DFT results

crystal, space group, system, functional, remark, result, experimental value
InBN2, R32, -, rev-vdW-DF2, -, cell parameter a 5.122 angstrom; c lattice constant 20.39 angstrom; theoretical density 4.958 g/cm3; average nearest-neighbor distance 1.628 angstrom; d_min(N–first shell) 1.419 angstrom; longest N bond length in the first coordination shell 1.543 angstrom, -
empressite (AgTe), -, -2.4% biaxial strain in the (001) plane, DFT (PBE), -, cell parameter a 19.62 angstrom; b-axis length 8.780 angstrom; c lattice constant 4.994 angstrom; theoretical density 7.272 g/cm3; average nearest-neighbor distance 2.809 angstrom; d_min(Te–first shell) 2.784 angstrom, "AgTe (Pnma): a = 20.1, b = 8.882, c = 4.614 Å (diffraction, on the paper's own axes); unstrained AgTe (empressite, Pnma): density = 7.51 g/cm³ (natural massive mineral)"
MoCr3, Cmmm, +2% uniaxial strain along [010], DFT (PBEsol), -, cell parameter a 2.910 angstrom; b-axis length 4.237 angstrom; c lattice constant 8.046 angstrom; theoretical density 8.436 g/cm3; average nearest-neighbor distance 2.431 angstrom; d_min(Cr–first shell) 2.385 angstrom, -
InGaAlN3, Cm, -, DFT (PBE), -, cell parameter a 12.23 angstrom; b-axis length 3.294 angstrom; c lattice constant 7.855 angstrom; theoretical density 5.514 g/cm3; average nearest-neighbor distance 1.958 angstrom; lattice angle β of the conventional cell 105.1 deg, -
Sn8S2Se3Te3, Pmm2, -1% biaxial strain in the (010) plane, DFT (PBE), -, cell parameter a 4.303 angstrom; b-axis length 8.746 angstrom; c lattice constant 12.45 angstrom; theoretical density 5.790 g/cm3; average nearest-neighbor distance 2.890 angstrom; d_min(Te–first shell) 3.024 angstrom, -
Mo5Ag, P2/m, -1% uniaxial strain along [001], DFT (PBE), -, cell parameter a 2.707 angstrom; b-axis length 4.519 angstrom; c lattice constant 7.879 angstrom; theoretical density 10.13 g/cm3; average nearest-neighbor distance 2.683 angstrom; d_min(Ag–first shell) 2.707 angstrom, -
Ba2TiPbO6, Amm2, -, DFT (PBEsol), -, cell parameter a 8.127 angstrom; b-axis length 5.920 angstrom; c lattice constant 5.985 angstrom; theoretical density 7.217 g/cm3; average nearest-neighbor distance 2.121 angstrom, -
SrCaNi4O8, Pmmn, -, PBE+U, -, cell parameter a 5.903 angstrom; b-axis length 11.28 angstrom; c lattice constant 5.076 angstrom, -
WMoN2, Pmm2, -, DFT-LDA, -, cell parameter a 2.829 angstrom; b-axis length 2.832 angstrom; c lattice constant 4.910 angstrom; theoretical density 12.99 g/cm3; average nearest-neighbor distance 2.149 angstrom; d_min(N–first shell) 2.137 angstrom, -
SbInSe2Te, R3m, -, PBE+D3(BJ), -, cell parameter a 4.119 angstrom; c lattice constant 28.04 angstrom; theoretical density 6.316 g/cm3; average nearest-neighbor distance 2.854 angstrom, -
Ge2SiC, P3m1, at 1.5 GPa, rev-vdW-DF2, -, cell parameter a 3.011 angstrom; c lattice constant 8.219 angstrom; theoretical density 4.771 g/cm3; average nearest-neighbor distance 2.056 angstrom; d_min(C–first shell) 1.844 angstrom; longest C bond length in the first coordination shell 2.030 angstrom, -
AuReO4, I4_1/a, -, DFT (PBE), doubtful, cell parameter a 5.881 angstrom; avg. NN distance at the Au site (8 neighbors) 2.737 angstrom, -
Pd5AgSn2, Amm2, at 5 GPa, DFT (PBEsol), -, cell parameter a 4.574 angstrom; b-axis length 5.681 angstrom; c lattice constant 9.585 angstrom; theoretical density 11.70 g/cm3; average nearest-neighbor distance 2.758 angstrom; avg. NN distance at the Pd site (12 neighbors) 2.803 angstrom, -
cinnabar-type HgO, P3121, -, PBE+D3(BJ), -, cell parameter a 3.638 angstrom; c lattice constant 8.803 angstrom; theoretical density 10.69 g/cm3; average nearest-neighbor distance 2.069 angstrom, "a = 3.577, c = 8.681 Å (trigonal), density = 11.14 g/cm³ (trigonal)"
Hf2ZrTiO8, Cm, +3% uniaxial strain along [001], DFT (PBEsol), -, cell parameter a 10.93 angstrom; b-axis length 3.928 angstrom; c lattice constant 8.083 angstrom; theoretical density 6.435 g/cm3; average nearest-neighbor distance 2.010 angstrom; d_min(Ti–first shell) 1.949 angstrom, -
Ti3CN2, P-3m1, -, DFT (PBE), -, cell parameter a 3.024 angstrom; c lattice constant 7.405 angstrom; theoretical density 5.199 g/cm3; average nearest-neighbor distance 2.127 angstrom; d_min(N–first shell) 2.122 angstrom; longest N bond length in the first coordination shell 2.161 angstrom, -
Ge2SiN4, Pm, -, DFT (PBEsol), -, cell parameter a 7.898 angstrom; b-axis length 3.024 angstrom; c lattice constant 7.908 angstrom; theoretical density 4.647 g/cm3; average nearest-neighbor distance 1.784 angstrom; lattice angle β of the conventional cell 119.8 deg, -
NaMg4Sc, F-43m, +1.2% uniaxial strain along [111], DFT (PBEsol), -, cell parameter a 8.422 angstrom; theoretical density 1.836 g/cm3; average nearest-neighbor distance 3.126 angstrom; d_min(Sc–first shell) 3.475 angstrom; longest Sc bond length in the first coordination shell 3.679 angstrom; strain averaged over the two transverse directions -0.174 %, -
CrMoO6, Amm2, at 6 GPa, DFT (PBE), doubtful, cell parameter a 6.921 angstrom; b-axis length 5.509 angstrom; c lattice constant 5.566 angstrom; theoretical density 3.817 g/cm3; average nearest-neighbor distance 1.691 angstrom; avg. NN distance at the Cr site (6 neighbors) 1.901 angstrom, -
Zn3CdSn2O8, Pm, -1.2% uniaxial strain along [001], DFT (PBEsol), -, cell parameter a 5.344 angstrom; b-axis length 3.288 angstrom; c lattice constant 9.508 angstrom; theoretical density 6.701 g/cm3; average nearest-neighbor distance 1.990 angstrom; d_min(Cd–first shell) 2.084 angstrom, -
In6GaAlN8, Pm, -0.5% biaxial strain in the (001) plane, DFT (PBE), -, cell parameter a 5.994 angstrom; b-axis length 3.460 angstrom; c lattice constant 11.38 angstrom; theoretical density 6.318 g/cm3; average nearest-neighbor distance 2.074 angstrom; d_min(Al–first shell) 1.885 angstrom, -
ScAl3B2N6, P3m1, at 8 GPa, DFT (PBE), -, cell parameter a 2.977 angstrom; c lattice constant 14.68 angstrom; theoretical density 3.413 g/cm3; average nearest-neighbor distance 1.734 angstrom; d_min(Al–first shell) 1.834 angstrom; longest Al bond length in the first coordination shell 1.891 angstrom, -
PdCoSi2, P2_1/m, +1.5% uniaxial strain along [100], DFT (PBE), -, cell parameter a 5.492 angstrom; b-axis length 3.247 angstrom; c lattice constant 6.007 angstrom; theoretical density 6.868 g/cm3; average nearest-neighbor distance 2.330 angstrom; d_min(Si–first shell) 2.274 angstrom, -
Nb4AsP3, Pmm2, +1% biaxial strain in the (001) plane, r2SCAN meta-GGA, -, cell parameter a 3.391 angstrom; b-axis length 3.408 angstrom; c lattice constant 11.43 angstrom; theoretical density 6.781 g/cm3; average nearest-neighbor distance 2.554 angstrom; d_min(Nb–first shell) 2.535 angstrom, -
SnSb2S2Te2, -, sheet, DFT (PBEsol), -, cell parameter a 4.116 angstrom; average nearest-neighbor distance 2.858 angstrom; vertical height h between the lowest and highest atoms 10.05 angstrom; d_min(Te–first shell) 2.905 angstrom; longest Te bond length in the first coordination shell 2.952 angstrom, -
Gd3AgSnTe7, P6_3, -, PBE+U, -, cell parameter a 11.30 angstrom; c lattice constant 6.771 angstrom, -
BaCaCu2O4, Amm2, at 4 GPa, DFT (PBE), -, cell parameter a 3.970 angstrom; b-axis length 3.625 angstrom; c lattice constant 16.22 angstrom; theoretical density 5.242 g/cm3; average nearest-neighbor distance 2.049 angstrom; d_min(Ca–first shell) 2.430 angstrom, -
La2PdNiGa4, Amm2, -, DFT (PBEsol), -, cell parameter a 4.222 angstrom; b-axis length 4.232 angstrom; c lattice constant 17.86 angstrom; theoretical density 7.513 g/cm3; average nearest-neighbor distance 2.631 angstrom; d_min(La–first shell) 3.206 angstrom, -
SnZnO2, P4mm, -, r²SCAN+D3(BJ), -, cell parameter a 3.869 angstrom; c lattice constant 12.43 angstrom; theoretical density 5.782 g/cm3; average nearest-neighbor distance 2.086 angstrom; d_min(Sn–first shell) 2.216 angstrom; longest Sn bond length in the first coordination shell 2.251 angstrom, -
Nb3WO8, Immm, -1.5% uniaxial strain along [010], DFT (PBEsol), -, cell parameter a 5.708 angstrom; b-axis length 6.862 angstrom; c lattice constant 6.978 angstrom; theoretical density 7.175 g/cm3; average nearest-neighbor distance 1.989 angstrom; d_min(Nb–first shell) 1.975 angstrom, -
SnPtS4, P2/m, +1% biaxial strain in the (100) plane, PBE+D3(BJ), -, cell parameter a 5.219 angstrom; b-axis length 3.665 angstrom; c lattice constant 6.313 angstrom; theoretical density 6.080 g/cm3; average nearest-neighbor distance 2.435 angstrom; d_min(Sn–first shell) 2.564 angstrom, -
Hf2ZrS2Se4, -, sheet, DFT (PBE), -, cell parameter a 3.742 angstrom; b-axis length 19.43 angstrom; average nearest-neighbor distance 2.612 angstrom; vertical height h between the lowest and highest atoms 3.240 angstrom; d_min(Hf–first shell) 2.540 angstrom; longest Hf bond length in the first coordination shell 2.705 angstrom, -